DFT results

DFT (LDA) run on CaBiO2I (I4mm), Y substituting for Ca, 1 in 5 finished: calculated widest gap near the Fermi level = 1.823 eV, calculated gap between filled and empty levels = 0.000 eV
GW (G0W0 from r2SCAN) run on bridgmanite (MgSiO3) (Pnma), H substituting for O (4-fold site), 1 in 24 finished: calculated widest gap near the Fermi level = 4.887 eV, calculated gap between filled and empty levels = 2.696 eV; vs measured: undoped MgSiO3 (enstatite, Pbca): band gap = 8.8 eV (300 K, normal-incidence specular reflectance)
DD-r2SCANH run on Na5H4F (R-3m) finished: calculated widest gap near the Fermi level = 6.739 eV, calculated gap between filled and empty levels = 6.739 eV
TPSSh run on ZnSnAsSb (I212121) (remark: doubtful) finished: calculated widest gap near the Fermi level = 0.318 eV, calculated gap between filled and empty levels = 0.318 eV
hybrid DFT (HSE06) run on InAl2PAs2 (P3m1), neutral vacant Al site (Va_Al) (site 3 of 4), supercell of 48 atoms (remark: doubtful: the moment doesn't fit the electron count, so bands are partly filled on this k-mesh) finished: calculated widest gap near the Fermi level = 1.034 eV, calculated gap between filled and empty levels = 0.000 eV, net spin moment of the cell = 2 μB, largest spin moment on one atom = 0.287 μB
M08-SO run on Sb2SeTe2 (Pnma), neutral interstitial Se (Se_i), supercell of 40 atoms (remark: doubtful) finished: calculated widest gap near the Fermi level = 2.643 eV, calculated gap between filled and empty levels = 2.643 eV; vs measured: undoped Sb2SeTe2 (alloy, R-3m): band gap = 0.24 eV (300 K, infrared transmission)
hybrid DFT (HSE06) run on Cs2NaGaF6 (R-3m) finished: calculated widest gap near the Fermi level = 8.466 eV, calculated gap between filled and empty levels = 8.466 eV
hybrid DFT (HSE06) run on Zn2SnSe4 (I-42m), neutral vacant Sn site (Va_Sn), supercell of 35 atoms finished: calculated widest gap near the Fermi level = 2.244 eV, calculated gap between filled and empty levels = 2.244 eV